At the DFT (r2SCAN) level, spinel Sn$_3$N$_4$ in Fd-3m (external pressure of 6 GPa) shows a volume per atom of 12.8 Å^3/atom.
At the PET-OMat-S (machine-learned potential) level, SnGe$_3$ in P6$_3$mc shows a volume per atom of 27.1 Å^3/atom.
At the DFT (PBE) level, PbVH$_8$ in Amm2 (remark: not the ground state) shows a volume per atom of 9.5 Å^3/atom.
At the rev-vdW-DF2 level, SnGeSSe in Pmc21 (+2% biaxial strain in the (001) plane) shows a volume per atom of 24.9 Å^3/atom.
According to DFT (PBEsol), InGa$_2$N$_3$ in Cm (uniaxial [010] strain of -1%) has a unit cell dimension a of 14.42 Å, a cell length b of 3.249 Å, a cell parameter along the c axis of 6.609 Å, a density ρ of 6.525 g/cm^3, a mean nearest-neighbor separation of 1.975 Å and a shortest bond length from In to its first coordination sphere of 2.115 Å.
At the GFN1-xTB (tight binding) level, NbW3S7Se in Pm (-1% uniaxial strain along [100]) shows a volume per atom of 16.9 Å^3/atom.
According to vdW-DF-C09, MnHg2Ga2 in Fmmm (remark: not the ground state) has a formation energy of -0.04 eV atom⁻¹.
At the DFT (PBE) level, W$_2$MoSi$_6$ in C222 shows a volume per atom of 13.6 Å^3/atom.
According to WC, wurtzite CdSe in P63mc has a lowest optical phonon frequency at Γ (imaginary shown as negative) of 29.44 1/cm.
At the MACE-MPA-0 (machine-learned potential) level, GaSbP$_2$ in P-4m2 (remark: without LO-TO splitting) shows a highest-frequency Γ mode without LO–TO splitting of 262 1/cm.
According to r²SCAN+rVV10, WReS$_3$Te in P2$_1$/m has a lowest optical phonon frequency at Γ (imaginary shown as negative) of 20.18 1/cm.
At the PBE+D3 level, MgZnO$_2$ in P3m1 (+1% biaxial strain parallel to (10-10)) (remark: doubtful) shows a hole effective mass (harmonic mean over directions) of 0.760 m0.
According to DFT (r2SCAN), Ru$_7$B$_3$ in P6$_3$mc (+2% biaxial strain parallel to (10-10)) has a volume per atom of 11.6 Å^3/atom. When unstrained Ru7B3 (P63mc) is measured, the volume is 11.37 Å³/atom (diffraction).
At the DFT (PBE) level, 3C-SiC in F-43m (-3% biaxial strain parallel to (111)) shows an electron effective mass m* of 0.29 m0. In experiments on unstrained SiC (3C, F-43m), the electron mass is 0.32 m_e (conductivity).
At the DFT (PBEsol) level, YNiGe3 in Cmmm (on the lattice of YNiSi3) shows a mean nearest-neighbor separation of 2.373 Å and a ⟨d⟩ from the Ge site to its 3 NNs of 2.310 Å.
At the DFT (PBE) level, CaPd$_2$Si$_2$ in I4/mmm shows a density of electronic states g(E) within roughly 0.2 eV on either side of the Fermi level of 0.527 states/eV per atom, a directionally averaged bare plasma frequency of 5.169 eV, an ω$_p$ (basal plane) of 5.054 eV, a ħω_p,c of 5.392 eV, a ⟨ρλ⟩ (orientational average) of 11.01 10⁻¹⁶ Ω m² and a ρ$_{0λ}$ within the basal plane of 10.69 10⁻¹⁶ Ω m².
According to DFT (r2SCAN), TaWN2 in Cm (-1.6% biaxial strain in the (001) plane) has a theoretical electronic band gap of 0.00 eV.
At the hybrid DFT (HSE06) level, Si$_2$GeSn in R3m shows a theoretical E$_g$^dir of 0.557 eV.
According to DFT (PBEsol), hexagonal CrSi$_2$ has an electron effective mass m* of 0.80 m0. As measured, it has an electron mass of 12 m_e (C40, density-of-states).
According to DFT (PBEsol), Al2SnO5 in Cmcm has a volume per atom of 11.1 Å^3/atom.
At the PBE+U level, Sr3PdCrO6 in C2/c shows a volume per atom of 14.3 Å^3/atom.
At the PBE+D3(BJ) level, NbSeTe in P3m1 (-1.2% biaxial strain parallel to (0001)) shows a volume per atom of 22.6 Å^3/atom.
At the SCAN level, SnSi$_4$C$_5$ in P3m1 (remark: doubtful: it includes the strain energy of another functional's geometry) shows a formation energy of 0.01 eV atom⁻¹.
At the PET-OMat-S (machine-learned potential) level, SnSiGe$_2$ in P3m1 (-0.75% biaxial strain parallel to (0001)) shows a volume per atom of 25.5 Å^3/atom.
At the DFT (PBEsol) level, PtZn in P63/mmc (remark: without LO-TO splitting) shows a highest-frequency Γ mode without LO–TO splitting of 191 1/cm.
At the DFT (PBEsol) level, AlGaAs$_2$ in P-4m2 (-0.8% biaxial strain parallel to (001)) (remark: without LO-TO splitting) shows a highest-frequency Γ mode without LO–TO splitting of 390 1/cm.
According to PBE+D3, HgZn$_2$Se$_3$ in Immm has a volume per atom of 20.6 Å^3/atom.
At the DFT (PBE) level, Sr$_2$TiMnSe$_6$ in Fm-3m shows a theoretical electronic band gap of 0.00 eV.
According to PBE+D3(BJ), GaAlSb$_2$ in P-4m2 has a volume per atom of 28.9 Å^3/atom.
According to DFT-LDA, hexagonal BN (shear strain of +5.4% between the [1-100] and [11-20] directions) has an electron effective mass m* of 0.52 m0.
At the DFT-LDA level, ScGeSe$_2$I in I-4m2 shows a volume per atom of 29.0 Å^3/atom.
According to DFT (PBE), MgSnGe$_2$Sb$_4$ in Cm (uniaxial [010] strain of +3%) has a volume per atom of 28.3 Å^3/atom.